When Sr2ZnMoO6 (I4/m) is measured, the volume is 12.46 Å³/atom (diffraction). With MACE-MPA-0 (machine-learned potential), we obtain for cubic Sr2ZnMoO6 a V/N of 13.0 Å³/atom.

In experiments on unstrained Ga (Cmce), the volume is 19.59 Å³/atom (diffraction). Calculations on Ga [Cmce] (+2% uniaxial strain along [010]) with r2SCAN meta-GGA yield a V/N of 19.6 Å³/atom.

Calculations on Cd5ZnP2BiAs [No. 38] (+3% equibiaxial strain in (001)) with GGA-PBEsol yield a V/N of 25.6 Å³/atom.

Calculations on SrAl2SnO6 [No. 155] with r2SCAN meta-GGA yield a V/N of 10.4 Å³/atom.

Calculations on InGaS3 [No. 148] with PBE+D3(BJ) yield a V/N of 20.2 Å³/atom.

Calculations on SnGe3 [No. 160] with PET-MAD-S 1.6 (machine-learned potential) yield a V/N of 26.1 Å³/atom.

Calculations on LiGaZr2O6 [P4/mmm] with SevenNet-0 (machine-learned potential) yield a V/N of 13.9 Å³/atom.

With PBE+D3(BJ), we obtain for cubic cesium antimonide [No. 225] (+2.4% equibiaxial strain in (110)) a V/N of 50.5 Å³/atom.

Calculations on PdNiGe2 [No. 11] with PET-OMAD-S (machine-learned potential) yield a V/N of 14.5 Å³/atom.

With GGA-PBEsol, we obtain for Ti2Au3In3 [No. 38] a V/N of 18.3 Å³/atom.

With r2SCAN+rVV10, we obtain for RuIr [No. 187] (-3% equibiaxial strain in (0001)) a V/N of 13.2 Å³/atom.

Calculations on Lu2ScAlO6 [No. 187] with GGA-PBE yield a V/N of 12.5 Å³/atom.